DFT results

DFT-HSE06 predicts that As substituting for Se (site 2 of 3) in Cd3Se2Te in Fdd2 (1 in 8) has a calculated max. energy gap near E_F of 1.099 eV and a calculated electronic gap between occupied and empty levels of 0.000 eV.
DFT-r2SCAN predicts that GaSb has a calculated max. energy gap near E_F of 0.384 eV and a calculated electronic gap between occupied and empty levels of 0.384 eV. Measurements on GaSb (F-43m) find a band gap of 0.81 eV (zincblende, 4 K).